{"compound": "Cd2SeTe", "space_group": "R3m", "method": "PET-MAD-S 1.6 (machine-learned potential)", "lowest optical phonon at the zone centre (negative if imaginary) [cm⁻¹]": 23.57}
{"compound": "HfNiBi", "space_group": "#216", "system": "+1.5% biaxial strain in the (110) plane", "method": "SevenNet-0 (machine-learned potential)", "lowest optical phonon at the zone centre (negative if imaginary) [cm⁻¹]": 113.7}
{"compound": "LaAgMo2O8 (silver lanthanum double molybdate)", "space_group": "#82", "method": "r²SCAN", "lowest optical phonon at the zone centre (negative if imaginary) [cm⁻¹]": 75.60, "mean electronic relative permittivity": 4.450, "long-wavelength refractive index (mean over directions)": 2.109, "birefringence (extraordinary less ordinary index)": -0.033}
{"compound": "MgLi2SnTe4", "space_group": "#82", "method": "SevenNet-l3i5 (machine-learned potential)", "lowest optical phonon at the zone centre (negative if imaginary) [cm⁻¹]": 36.93}
{"compound": "Y2LuAlO6", "space_group": "R-3", "method": "r²SCAN", "lowest optical phonon at the zone centre (negative if imaginary) [cm⁻¹]": 136.4, "mean lattice thermal conductivity at 300 K [W/(m K)]": 5.553, "lattice thermal conductivity across the c axis at 300 K [W/(m K)]": 5.931, "lattice thermal conductivity along the c axis at 300 K [W/(m K)]": 4.798, "mean lattice thermal conductivity at 300 K with a single isotope of each element [W/(m K)]": 5.554}
{"compound": "Li2HgI4", "space_group": "I-42m", "system": "at 0.5 GPa", "method": "r²SCAN", "lowest optical phonon at the zone centre (negative if imaginary) [cm⁻¹]": 37.12, "mean electronic relative permittivity": 4.005, "long-wavelength refractive index (mean over directions)": 2.001}
{"compound": "hexagonal GeSb4Te7", "space_group": "P-3m1", "system": "+0.75% uniaxial strain along [11-20]", "method": "rVV10", "lowest optical phonon at the zone centre (negative if imaginary) [cm⁻¹]": -25.85}
{"compound": "VTaNbIr", "space_group": "#216", "method": "HSE06", "lowest optical phonon at the zone centre (negative if imaginary) [cm⁻¹]": 153.3}
{"compound": "BaPH", "space_group": "#160", "method": "PBEsol", "lowest optical phonon at the zone centre (negative if imaginary) [cm⁻¹]": 137.2}
{"compound": "magnesium aluminum oxide spinel", "space_group": "#227", "system": "-4.5% uniaxial strain along [111]", "method": "r²SCAN", "lowest optical phonon at the zone centre (negative if imaginary) [cm⁻¹]": 262.7, "mean lattice thermal conductivity at 300 K [W/(m K)]": 41.44, "lattice thermal conductivity across the c axis at 300 K [W/(m K)]": 39.98, "lattice thermal conductivity along the c axis at 300 K [W/(m K)]": 44.34, "mean lattice thermal conductivity at 300 K with a single isotope of each element [W/(m K)]": 41.97, "experiment": "unstrained MgAl2O4 (Fd-3m): thermal conductivity = 15 W/(m K) (ceramic), thermal conductivity = 23 W/(m K) (single crystal, 303 K, digitized by NIST from a figure with several data sets); unstrained MgAl2O4 (spinel, Fd-3m): thermal conductivity = 15.1 W/(m K) (ceramic)"}
{"compound": "PbZnO2", "space_group": "#62", "system": "at 8 GPa", "method": "r²SCAN", "lowest optical phonon at the zone centre (negative if imaginary) [cm⁻¹]": 34.83}
{"compound": "Ti2N2O", "space_group": "#139", "system": "on the lattice of Zr2N2O", "method": "PBEsol", "lowest optical phonon at the zone centre (negative if imaginary) [cm⁻¹]": -191.2}
{"compound": "SrIr3B2", "space_group": "#191", "system": "on the lattice of BaIr3B2", "method": "PBEsol", "lowest optical phonon at the zone centre (negative if imaginary) [cm⁻¹]": 86.27}
{"compound": "B2 RuAl", "space_group": "Pm-3m", "system": "-1.5% uniaxial strain along [111]", "method": "r²SCAN", "lowest optical phonon at the zone centre (negative if imaginary) [cm⁻¹]": 319.3, "resistivity from phonons at 300 K (in the basal plane) [μΩ cm]": 6.787, "resistivity from phonons at 300 K (along c) [μΩ cm]": 6.551, "electron-phonon coupling constant λ": 0.381, "electrons' mean free path at 300 K [nm]": 8.956, "experiment": "unstrained RuAl (Pm-3m): resistivity = 14.3 μΩ cm (polycrystal, 300 K, van der Pauw)"}
{"compound": "CsYHgBr6", "space_group": "#149", "method": "PBEsol", "lowest optical phonon at the zone centre (negative if imaginary) [cm⁻¹]": 23.68, "mean electronic relative permittivity": 3.346, "long-wavelength refractive index (mean over directions)": 1.829, "birefringence (extraordinary less ordinary index)": -0.197}
{"compound": "Ga3AlN3As", "space_group": "Pm", "system": "on the lattice of In3AlN3As", "method": "r²SCAN", "lowest optical phonon at the zone centre (negative if imaginary) [cm⁻¹]": 90.92}